Calculated properties

Crystal	Space group	Method	Result	measured
FeTaSe3	P2_1/m	r2SCAN+rVV10	maximum local magnetic moment 2.69 μB; volume magnetization μ_0M 0.00 T; unsigned degree of spin polarisation at E_F 0.0 %; energy of the lowest non-ferromagnetic order relative to the ferromagnetic state -147 meV per magnetic atom	-
manganese(III) oxide	Iba2	r2SCAN+rVV10	maximum local magnetic moment 3.11 μB; volume magnetization μ_0M 0.00 T; energy of the lowest non-ferromagnetic order relative to the ferromagnetic state -79 meV per magnetic atom	Mn2O3 (Pbca): ordered moment 3.3 μB (for Mn, 2 K, neutron powder diffraction)
RbReN3Cl5	P-1	r2SCAN+rVV10	maximum local magnetic moment 0.91 μB; volume magnetization μ_0M 0.00 T; energy of the lowest non-ferromagnetic order relative to the ferromagnetic state -97 meV per magnetic atom	-
CuCoF6	P2/c	r2SCAN+U	maximum local magnetic moment 3.09 μB; volume magnetization μ_0M 0.00 T	-
TlCu2O4	C2/c	r2SCAN meta-GGA	maximum local magnetic moment 0.54 μB; volume magnetization μ_0M 0.00 T; energy of the lowest non-ferromagnetic order relative to the ferromagnetic state -15 meV per magnetic atom	-
CaEuO2	P4/mmm	r2SCAN meta-GGA	maximum local magnetic moment 6.60 μB; volume magnetization μ_0M 1.35 T; unsigned degree of spin polarisation at E_F 82 %; energy of the lowest non-ferromagnetic order relative to the ferromagnetic state 6 meV per magnetic atom	-
TiTaSi	P4/nmm	r2SCAN meta-GGA	maximum local magnetic moment 0.36 μB; volume magnetization μ_0M 0.00 T; unsigned degree of spin polarisation at E_F 0.0 %; energy of the lowest non-ferromagnetic order relative to the ferromagnetic state -10 meV per magnetic atom	-
MnCr4GeSe8	F-43m	r2SCAN meta-GGA	maximum local magnetic moment 4.27 μB; volume magnetization μ_0M 0.64 T; energy of the lowest non-ferromagnetic order relative to the ferromagnetic state 21.1 meV per magnetic atom	-